Computed values

Q: What does PET-OMat-S (machine-learned potential) give for Ta$_3$Pd (space group Cmmm) (at 4 GPa)?
A: The average volume per atom is 17.0 Å3/atom.

Q: What does GFN1-xTB (tight binding) give for Ga$_4$NPAs$_2$ (space group C2)?
A: The average volume per atom is 20.4 Å3/atom.

Q: What does PET-OMAD-S+D3(BJ) (machine-learned potential) give for Hf2SnSSe5 (space group P3m1) (-2% biaxial strain in the (0001) plane)?
A: The average volume per atom is 22.0 Å3/atom.

Q: What does PBEsol give for RuNi$_3$Co$_2$ (space group P3m1)?
A: The electronic DOS in a window of about ±0.2 eV centered on the Fermi energy is 1.467 states/eV per atom, the spin polarisation in the vicinity of the Fermi level is -46.56 %, the largest on-site spin moment is 1.657 Bohr magnetons, the MCA energy (positive for easy-axis anisotropy) is 0.002 meV atom⁻¹, the E$_{MCA}$/V (easy axis positive) is 0.032 MJ/m³ and the orbital contribution to the magnetic moment of the most magnetic element is 0.072 Bohr magnetons.

Task: estimate the r2SCAN result for magnesium orthotitanate (space group Imma) (-1.6% biaxial strain in the (010) plane).
Answer: computed VBM–CBM gap 3.74 eV

Q: What does rVV10 give for Ga2S3 (space group Cm) (+1.6% uniaxial strain along [001]) (remark: doubtful)?
A: The harmonic mean of the directional hole effective masses is 1.095 m₀.

Task: estimate the HSE06 result for Cs$_2$Rb$_2$HgSb$_2$ (space group R$\bar{3}$m) (+2% biaxial strain in the (0001) plane).
Answer: computed VBM–CBM gap 1.22 eV

Q: What does PBEsol give for X2 phase yttrium orthosilicate (-2% biaxial strain in the (001) plane)?
A: The average volume per atom is 12.8 Å3/atom.
In experiments on unstrained Y2SiO5 (C2/c), the volume is 13.83 Å³/atom (diffraction).

Task: estimate the PBEsol result for Ti$_4$Al$_3$ (space group P6/mmm).
Answer: lowest Γ-point phonon frequency excluding acoustic modes (imaginary reported as negative) 162.3 cm-1

Q: What does HSE06 give for C40 chromium disilicide (space group P6$_2$22) (-0.75% biaxial strain in the (0001) plane)?
A: The computed lowest direct bandgap is 1.684 eV, the strain energy is 2.158 meV atom⁻¹ and the mean biaxial stress (tension positive) is -3.852 GPa.
Measurements on unstrained CrSi2 (P6222) find a smallest direct gap of 0.67 eV (optical absorption).

Q: What does r2SCAN give for Sr4BiBr5 (space group C2/m)?
A: The computed VBM–CBM gap is 1.64 eV.

Task: estimate the v2-sregTM result for ZrNbCr$_2$Ge$_2$ (space group P4mm).
Answer: magnetic moment per atom 0.15 μB per atom

Q: What does r2SCAN give for CoIr$_3$Ge$_2$ (space group P$\bar{6}$m2) (at 4 GPa)?
A: The computed VBM–CBM gap is 0.00 eV.

Q: What does SG4 give for CaYPd$_4$Si$_2$P$_2$ (space group P4mm)?
A: The power reflection coefficient at 589 nm is 46.43 %, the refractive index at 589 nm is 2.693, the extinction coefficient k at 589 nm is 2.544, the refractive index at 193 nm is 1.889 and the extinction coefficient k at 193 nm is 1.765.

Task: estimate the revTPSS result for Ta2SiGe (space group Pmmm).
Answer: electronic DOS in a window of about ±0.2 eV centered on the Fermi energy 0.412 states/eV per atom and mean Fermi velocity ⟨v$_F$⟩ 8.179 10⁵ m/s

Task: estimate the r2SCAN result for TiRuNiSi$_3$ (space group R3m) (on the lattice of WRuNiSi3).
Answer: electronic DOS in a window of about ±0.2 eV centered on the Fermi energy 0.452 states/eV per atom

Task: estimate the HSE06 result for Gd$_2$B$_3$C$_2$ (space group Cmmm) (+1.5% uniaxial strain along [001]).
Answer: electronic DOS in a window of about ±0.2 eV centered on the Fermi energy 0.213 states/eV per atom, spin polarisation in the vicinity of the Fermi level 12.80 % and largest on-site spin moment 7.066 Bohr magnetons

Task: estimate the HSE06 result for Pb$_3$Cd$_3$SSe$_5$ (space group P3m1).
Answer: ΔE$_f$ -0.59 eV/atom

Task: estimate the HISS result for Nb$_{10}$Pb$_7$ (space group P$\bar{3}$1m) (-0.8% biaxial strain in the (0001) plane).
Answer: computed VBM–CBM gap 0.00 eV

Task: estimate the LDA result for SnPt3S8 (space group C2/m) (-2.4% biaxial strain in the (100) plane).
Answer: computed lowest direct bandgap 1.115 eV

Q: What does r2SCAN give for ScGa6As7 (space group R3m)?
A: The electron effective mass m* is 0.08 m₀.

Task: estimate the BEEF-vdW result for SbOI$_3$ (space group C2/m).
Answer: computed VBM–CBM gap 0.00 eV

Task: estimate the r2SCAN result for LaY$_2$RhPd$_2$Al$_3$ (space group Amm2) (+1.5% uniaxial strain along [001]).
Answer: longest La bond length in the first coordination shell 3.386 Å

Task: estimate the rMS-RPBEl result for CoGaGe (space group P4/nmm).
Answer: electronic DOS in a window of about ±0.2 eV centered on the Fermi energy 0.321 states/eV per atom, spin polarisation in the vicinity of the Fermi level 23.58 % and largest on-site spin moment 0.608 Bohr magnetons

Q: What does PBEsol+DMFT give for BeMnTe$_2$ (space group I$\bar{4}$2d)?
A: The computed VBM–CBM gap is 2.54 eV.

Task: estimate the r2SCAN result for barium molybdate (space group I4$_1$/a) (at 16 GPa).
Answer: lattice parameter along the a axis 5.401 Å, lattice parameter c 11.57 Å, crystallographic density D$_x$ 5.850 g/cc, mean nearest-neighbor separation 1.895 Å and average Ba-site bond length (8 nearest neighbors) 2.580 Å
Experiment gives BaMoO4 (scheelite, I41/a) at ambient pressure a = 5.56, c = 12.76 Å and a density of 4.975 g/cm³.

Q: What does r²SCAN+rVV10 give for PdWS$_2$Se$_2$ (space group C2/m)?
A: The crystallographic density D$_x$ is 7.118 g/cc, the mean nearest-neighbor separation is 2.447 Å, the lattice parameter along the a axis is 12.72 Å, the unit cell dimension b is 3.393 Å, the lattice parameter c is 6.300 Å and the angle between the a and c axes of the conventional cell is 118.5 deg.

Q: What does PBEsol+SOC give for Co$_7$Cu (space group Fm$\bar{3}$m)?
A: The magnetic moment per atom is 1.42 μB per atom.

Task: estimate the PBEsol result for Co$_3$Ga$_2$SnGe (space group C2/c) (spins ferromagnetic).
Answer: average volume per atom 13.8 Å3/atom

Q: What does r2SCAN give for In$_4$Ga$_3$P$_5$Bi$_2$ (space group R3m)?
A: The lattice parameter along the a axis is 3.818 Å, the lattice parameter c is 72.43 Å, the crystallographic density D$_x$ is 6.761 g/cc and the mean nearest-neighbor separation is 2.686 Å.

Task: estimate the r2SCAN result for Ga$_2$B$_5$N$_6$P (space group R3m) (+1% biaxial strain in the (0001) plane).
Answer: lattice parameter along the a axis 2.879 Å, lattice parameter c 49.21 Å, crystallographic density D$_x$ 4.349 g/cc, mean nearest-neighbor separation 1.639 Å, shortest B nearest-neighbour distance 1.505 Å and longest B bond length in the first coordination shell 1.743 Å

Task: estimate the r²SCAN-L result for SnPb$_5$Se$_3$TeS$_2$ (space group Cm) (remark: doubtful: it includes the strain energy of another functional's geometry).
Answer: ΔE$_f$ -0.58 eV/atom